First-principles data

Task: estimate the r2SCAN shifted to the HSE06 gap result for CsBiCr2O8 [C2/m, monoclinic].
Answer: onset of direct absorption at 1 per μm 3.19 eV, theoretical onset above band gap 0.40 eV, onset of direct absorption at 10 per μm 3.37 eV, direct absorption at 589 nm 0.00 per μm and efficiency of an ideal solar cell 0.5 μm thick by direct absorption 2.4 %

Task: estimate the r²SCAN result for Sc2Co2Ni15 [R-3m, rhombohedral].
Answer: resistivity times mean free path along worst axis 14.8 ×10⁻¹⁶ Ω m² and spin polarisation of current 59 %

Q: What does r²SCAN give for PtAlRhO6 [P-31c, trigonal]?
A: The electrons per atom (filled shells, Pt 5d) is 7.5, the band centre from the Fermi level (filled shells, Pt 5d) is -4.57 eV, the electrons per atom (filled shells, Al 3p) is 0.6, the band centre from the Fermi level (filled shells, Al 3p) is -5.50 eV, the electrons per atom (filled shells, Rh 4d) is 6.9 and the band centre from the Fermi level (filled shells, Rh 4d) is -3.55 eV.

Task: estimate the r2SCAN+U+rVV10 result for C8H8Cu3Na2O16 [P-1, triclinic].
Answer: magnetic moment 0.03 μB/atom

Task: estimate the HSE06 result for Rb3Co(CN)6 [P21/c].
Answer: theoretical least direct gap 6.89 eV and theoretical band gap with spin-orbit coupling 6.84 eV

Q: What does r2SCAN+rVV10 give for Ba6Sn2OS [Fm-3m, cubic]?
A: The interband ε2 (0.5 eV) is 14, the interband ε2 (0.75 eV) is 13, the interband ε2 (1 eV) is 12, the interband ε2 (1.25 eV) is 11, the interband ε2 (1.5 eV) is 10 and the interband ε2 (2 eV) is 14.

Q: What does r2SCAN+rVV10 give for BaGa2Sb2 [Pnma, orthorhombic]?
A: The volume is 29.1 Å³/atom.
Experiment gives BaGa2Sb2 (Pnma) a volume of 29.04 Å³/atom (293 K, diffraction).

Task: estimate the r²SCAN result for Co2RuIr [I-4m2, tetragonal].
Answer: interband ε2 (0.5 eV) 125, interband ε2 (0.75 eV) 68, interband ε2 (1 eV) 47, interband ε2 (1.25 eV) 39, interband ε2 (1.5 eV) 42 and interband ε2 (2 eV) 39

Q: What does r2SCAN+rVV10 give for La3SbS2 [Immm, orthorhombic]?
A: The mean Bader charge (La) is 1.58 e, the mean Bader charge (Sb) is -1.69 e and the mean Bader charge (S) is -1.53 e.

Q: What does r2SCAN+U give for TlCu2ZrF8 [C2/m, monoclinic]?
A: The mean Bader charge (Tl) is 0.91 e, the mean Bader charge (Cu) is 1.13 e, the mean Bader charge (Zr) is 2.88 e and the mean Bader charge (F) is -0.76 e.

Q: What does r2SCAN+rVV10 give for Na2TcI6 [R-3, rhombohedral]?
A: The energy above hull is 9 meV/atom, the cohesive energy is 2.72 eV/atom, the density is 4.68 g/cm³ and the formation energy with spin-orbit coupling is -0.753 eV/atom.

Q: What does r²SCAN give for Cu2HfTeSe2 [C2/m, monoclinic]?
A: The electrons per atom (filled shells, Cu 3d) is 9.7, the band centre from the valence band top (filled shells, Cu 3d) is -2.59 eV, the electrons per atom (filled shells, Hf 5d) is 2.9, the electrons per atom (filled shells, Te 5s) is 1.8, the band centre from the valence band top (filled shells, Te 5s) is -11.32 eV and the electrons per atom (filled shells, Te 5p) is 4.4.

Task: estimate the r²SCAN result for AgAu6Al [P4/mmm, tetragonal].
Answer: unscreened plasma energy of free electrons 7.67 eV, plasmonic quality −ε1/ε2 at 633 nm 1.5, sunlight absorbed by an opaque piece 22 %, daylight through a 10 nm film 43 %, width of hyperbolic range 0.00 eV and mean interband ε2 from 800 to 2500 nm 21

Q: What does r²SCAN give for Rh6IrCu [C2/m, monoclinic]?
A: The absorption of a small sphere in water (400 to 700 nm) is 6.8 μm²/μm³ and the absorption of a small sphere in water (700 to 1350 nm) is 1.3 μm²/μm³.

Task: estimate the r2SCAN+U result for Ra4Mn3CmO12 [R-3m, rhombohedral].
Answer: nearest neighbours (Mn–O) 1.88 Å, nearest neighbours (Cm–O) 2.22 Å and nearest neighbours (Ra–O) 2.90 Å

Q: What does r²SCAN give for Ag8Zn [I4/mmm, tetragonal]?
A: The shear modulus is 28.7 GPa, the Young's modulus is 78.9 GPa, the Poisson ratio is 0.38, the density is 10.1 g/cm³, the hydrostatic bulk modulus is 105 GPa and the universal anisotropy index is 1.6.